Simulation summary

Ni$_{2}$BeH (I4mm) / DFT (r2SCAN) / calculated bandgap energy: 0.00 eV
KLa$_{2}$I$_{5}$ (I4/mcm) / HSE06+D3 / calculated bandgap energy: 0.77 eV
TmBi$_{2}$O$_{4}$Cl (P4/mmm) / r2SCAN+rVV10 (remark: 4f levels left out) / calculated bandgap energy: 1.85 eV
CaPtF$_{6}$ (R$\bar{3}$) / hybrid DFT (HSE06) / calculated bandgap energy: 4.97 eV
SnHgCs₂Te₄ (I-42m, No. 121) / DD-RSH-CAM with spin-orbit coupling / calculated bandgap energy: 1.43 eV
Ca$_{2}$ZnN$_{2}$ (I4/mmm) / hybrid DFT (HSE06) / calculated bandgap energy: 1.67 eV [experiment: optical gap 1.6 eV (roughly, an indirect gap, at 300 K, by diffuse reflectance, on a polycrystal)]
TlAuTe2 (P4/mbm) / hybrid DFT (HSE06) / calculated bandgap energy: 0.23 eV
Rb$_{2}$LiAlF$_{6}$ (P4/mmm) / r2SCAN0 / calculated bandgap energy: 10.59 eV
rock-salt LiI / r2SCAN+D4 / calculated bandgap energy: 5.00 eV [experiment: band gap 6.4 eV]
KCoO$_{2}$ (P2$_{1}$2$_{1}$2$_{1}$) / r2SCAN+U / calculated bandgap energy: 1.49 eV
Cd4GeS6 (Cc) / HSEsol / calculated bandgap energy: 2.37 eV [experiment: band gap 2.52 eV]
MgCd$_{2}$WO$_{6}$ (R3) / an optimally tuned hybrid with spin-orbit coupling / calculated bandgap energy: 4.86 eV
InAlTe$_{3}$ (Cc) / HSEsol / calculated bandgap energy: 1.75 eV
Rb4P2O7 (Cm) / DFT (r2SCAN) / calculated bandgap energy: 4.59 eV
ScHfNb$_{2}$C$_{4}$ (R3m) / DFT (r2SCAN) / calculated bandgap energy: 0.00 eV
EuNi5InAs2 (P4/mmm) / DFT (r2SCAN) / calculated bandgap energy: 0.00 eV
Na$_{3}$Sr$_{3}$FeAs$_{4}$ (P6$_{3}$mc) / DFT (r2SCAN) / calculated bandgap energy: 0.92 eV
BiZnO$_{2}$I (P4mm) / hybrid DFT (HSE06) / calculated bandgap energy: 2.82 eV
NiPdO$_{3}$ (R$\bar{3}$) / r2SCAN+rVV10 / calculated bandgap energy: 1.26 eV
NbRb₂HO₃ (I4mm, No. 107) / hybrid DFT (HSE06) / calculated bandgap energy: 2.74 eV
K$_{2}$AgNbS$_{4}$ (Fddd) / hybrid DFT (HSE06) / calculated bandgap energy: 3.06 eV
EuGe (P21/c) / DFT (PBE) / calculated bandgap energy: 0.00 eV
ThNiAl3 (I4mm) / DFT (r2SCAN) / calculated bandgap energy: 0.00 eV
low-temperature orthorhombic NaCN (Pmmn) / DFT (PBE) / calculated bandgap energy: 5.10 eV